[HSE06] LaPt2B2C (I4/mmm), (100) surface, 3.8 Å film: work function = 3.94 eV
[rVV10] calcium tin bromide (CaSn₂Br₆) (C2/m, no. 12): formation energy = -1.49 eV per atom
[r2SCAN] chalcopyrite copper indium sulfide (I-42d, no. 122), I-on-S substitution, 1 in 16: substitution energy = 1.81 eV
[HSE06] X2-Y2SiO5 (C2/c), Pb substituting for Y (6-fold site), 1 in 8: calculated widest gap near the Fermi level = 3.766 eV, calculated gap between filled and empty levels = 1.024 eV, net spin moment of the cell = 1 μB, largest spin moment on one atom = 0.310 μB [experimental value: undoped Y2SiO5 (C2/c): optical gap = 6.69 eV (8 K)]
[r2SCAN] Sr2NiCu3Si2 (P3m1), (11-20) surface, 8.1 Å film: density of states within about 0.2 eV of the Fermi level = 0.442 states/eV per atom
[SevenNet-l3i5 (machine-learned potential)] Cs₂TeI₄ (I4/mmm, no. 139), (101) face, 19.3 Å film: surface energy = 0.03 J/m²
[HSE06] intermetallic Y₁₈AgPd₁₁Cu₆ (P31m, no. 157): density of states within about 0.4 eV of the Fermi level = 0.549 states/eV per atom
[r2SCAN] intermetallic Co₄PtNi₄ (I4/mmm, no. 139), (110) face, 21.2 Å film (remark: doubtful: the run may have ended in a false, metastable or unconverged electronic or spin state): surface energy = 2.72 J/m²
[PET-MAD-S 1.6 (machine-learned potential)] Y₂VAsO₈ (I-4, no. 82): shear modulus (Hill average) = 70.43 GPa, Young's modulus (Hill average) = 183.1 GPa, highest zone-centre vibration of the computed cell = 827.4 cm⁻¹, energy of mixing from YVO4 and YAsO4 in the I41/a structure = -6.884 meV/atom, Poisson's ratio (Hill average) = 0.300, longitudinal speed of sound in a polycrystal = 6.957 km/s
[HSE03] ZnP₂O₄H₄ (Pmma, no. 51), neutral P self-interstitial, 44-atom cell: calculated gap between filled and empty levels = 2.265 eV, net spin moment of the cell = 1 μB, largest spin moment on one atom = 0.129 μB
[vdW-DF2] Zr3GeO (Cmcm), (110) surface, 10.1 Å film: work function = 3.94 eV
[HSEsol] CaSiN2 (I-42d), (110) surface, 9.2 Å film: calculated band gap = 3.85 eV [experimental value: bulk CaSiN2 (Pbca): optical gap = 4.5 eV (at an unstated temperature, by diffuse reflectance)]
[PBEsol] antifluorite magnesium germanide, Bi-on-Mg substitution, 1 in 32 (remark: doubtful): substitution energy = 1.57 eV
[HSE06] SrLa5In4 (P4/mmm): density of states within about 0.2 eV of the Fermi level = 0.589 states/eV per atom
[r2SCAN+D3(BJ)] ScTiPt (P-62m): density of states within about 0.4 eV of the Fermi level = 0.774 states/eV per atom
[HSE06] hexagonal WSi2 (P6222), Ir substituting for W, 1 in 9 (remark: doubtful: it includes the strain energy of another functional's geometry): substitution energy = 1.62 eV
[PBEsol] ordered CaMg₁.₅Zn₀.₅ (P6₃/mmc, no. 194): calculated band gap = 0.00 eV
[HSE06] calcium gold silver nitride (Ca₄AuAgN₂) (Amm2, no. 38), (010) face, 7.0 Å film (remark: doubtful: it includes the strain energy of another functional's geometry): surface energy = 1.15 J/m²
[PBEsol] Cs2ScAgF6 (Fm-3m), neutral Ag vacancy, 40-atom cell: net spin moment of the cell = 1 μB, largest spin moment on one atom = 0.231 μB
[r2SCAN] Ti6W3Co2Ni (Cmmm) (remark: doubtful: a missing or small moment may come from starting with too little spin, or none): energy of mixing from Ti2WCo and Ti2WNi in the P4/mmm structure = 28.46 meV/atom
[BEEF-vdW] barium magnesium phosphide (Ba₂MgP₂) (Cmc2₁, no. 36), (100) face, 4.4 Å film: electron affinity = 2.04 eV
[r2SCAN] Ca2MgZn4Ge3 (P-4m2): lattice constant a = 4.168 Å, lattice constant c = 11.09 Å
[r2SCAN] strontium trisulfide (Aea2, no. 41), (100) face, 13.5 Å film: electron affinity = 3.24 eV
[r2SCAN] intermetallic ScFeAl₅ (P4/mmm, no. 123), Mo-on-Fe substitution, 1 in 4: density of states within about 0.4 eV of the Fermi level = 0.445 states/eV per atom
[r2SCAN] ordered Sc₃Ga₀.₂₅Al₀.₇₅ (P4/mmm, no. 123), neutral vacant Sc site (site 5 of 5), 32-atom cell: mean outward shift of the defect site's first shell of neighbours = -0.017 Å, largest shift of a host atom = 0.150 Å
[PBEsol] intermetallic AuInBi (P3m1, no. 156), (11-20) face, 7.0 Å film: mean distance to the nearest neighbour = 2.839 Å, distance between the film's outermost nuclei = 4.936 Å, shortest distance between two atoms = 2.757 Å
[LDA] Ni8SnAs2 (P-1), (100) surface, 12.3 Å film: work function = 5.01 eV
[HSE06] Ga₇P₆Sb (R3m, no. 160), neutral Ga antisite on the P site (site 2 of 6), 42-atom cell (remark: doubtful: a missing or small moment may come from starting with too little spin, or none): net spin moment of the cell = 0.000 μB, largest spin moment on one atom = 0.000 μB
[PET-OMAD-S+D3(BJ) (machine-learned potential)] LiAgHgSnS₃Te (P1, no. 1): shear modulus (Hill average) = 14.26 GPa, Young's modulus (Hill average) = 38.58 GPa, highest zone-centre vibration of the computed cell = 422.5 cm⁻¹, energy of mixing from Ag2HgSnS3Te and Li2HgSnS3Te in the Cm structure = -1.751 meV/atom, Poisson's ratio (Hill average) = 0.353, longitudinal speed of sound in a polycrystal = 3.311 km/s
[evGW0@r2SCAN] ordered Cd₀.₅Zn₀.₅S₀.₁₂₅Se₀.₈₇₅ (Pm, no. 6): calculated widest gap near the Fermi level = 1.869 eV, calculated gap between filled and empty levels = 1.869 eV
[HSE06] ordered Ga₀.₅Al₀.₅P₀.₅As₀.₅ (P3m1, no. 156): formation energy = -0.58 eV per atom
[HSE06] Sn₃PtS₃Se₅ (P3m1, no. 156): calculated widest gap near the Fermi level = 0.889 eV, calculated gap between filled and empty levels = 0.889 eV